In experiments on GaNi2Ti (Fm-3m), the formation enthalpy is -170 kJ/mol (298 K, direct reaction calorimetry). LDA gives GaNi2Ti [P4/mmm, #123] a formation energy from the elements of -0.47 eV per atom.
r²SCAN+SOC gives CdZnFr2I6 [P-3m1, #164] a formation energy from the elements of -1.23 eV per atom.
Experimentally, FeAl (Pm-3m) has a formation enthalpy of -50 kJ/mol (thermochemical measurement). RPA@PBEsol gives iron monoaluminide (FeAl) [Cmcm, #63] (remark: doubtful: it includes the strain energy of another functional's geometry) a formation energy from the elements of -0.11 eV per atom.
LDA predicts that Mg3In2O6 [R3m] (remark: doubtful: it includes the strain energy of another functional's geometry) has a formation energy from the elements of -2.25 eV per atom.
optPBE-vdW gives CdLa2Ba [P4mm, #99] a formation energy from the elements of -0.14 eV per atom.
BLYP predicts that BaZrSi2O7 [C2] (remark: doubtful: it includes the strain energy of another functional's geometry) has a formation energy from the elements of -3.13 eV per atom.
N12 predicts that gallium orthovanadate (GaVO4) [Cmcm, #63] has a formation energy from the elements of -2.09 eV per atom.
MACE-MPA-0 (machine-learned potential) predicts that Pd2HfO6 [P-31m, #162] has a formation energy from the elements of -1.47 eV per atom.